First-principles data

According to DFT (PBEsol), TaSiC₂ (P3m1, No. 156) (+2.4% biaxial strain parallel to (0001), zero out-of-plane strain) has a computed band gap of 0.0 eV. At the PET-MAD-S 1.6+D3(BJ) (machine-learned potential) level, Sc₅InN₆ (C2/m, No. 12) (+3% biaxial strain parallel to (001)) shows an energy relative to the unstrained cell of 24.11 meV/atom and a mean in-plane stress, positive in tension of 10.44 GPa. According to PET-OMat-S (machine-learned potential), In₂GaSb₃ (P3m1, No. 156) has an energy of formation of -0.1 eV/atom. According to DFT (PBEsol), wurtzite manganese(II) oxide (AFM, alternating (112̄0) planes) has a largest spin moment on one atom of 4.018 μB and an energy relative to the ferromagnetic start of -417.6 meV per Mn atom. Measurements on MnO (rock-salt, Fm-3m) find an ordered moment of 4.7 μB (for Mn). At the r2SCAN meta-GGA level, rock-salt potassium hydride shows a volume of 22 Å³/atom. When it is measured, the volume is 23.15 Å³/atom (diffraction). According to DFT (PBEsol), ordered Mg₀.₂₅Zn₀.₇₅O (P3m1, No. 156) (+4.5% uniaxial strain parallel to [0001]) has a volume of 12 Å³/atom. According to revTPSS, GaAlN2 (P3m1) (+0.5% biaxial strain in the (0001) plane) (remark: doubtful: it includes the strain energy of another functional's geometry) has an energy relative to the unstrained cell of -0.330 meV/atom. According to r2SCAN+rVV10, CrHf4NbN6 (P-3m1) (+2.4% uniaxial strain along [0001]) has a density of states within about 0.4 eV of the Fermi level of 0.294 states/eV per atom, a spin polarisation near the Fermi level of -4.32 % and a largest spin moment on one atom of 2.345 μB.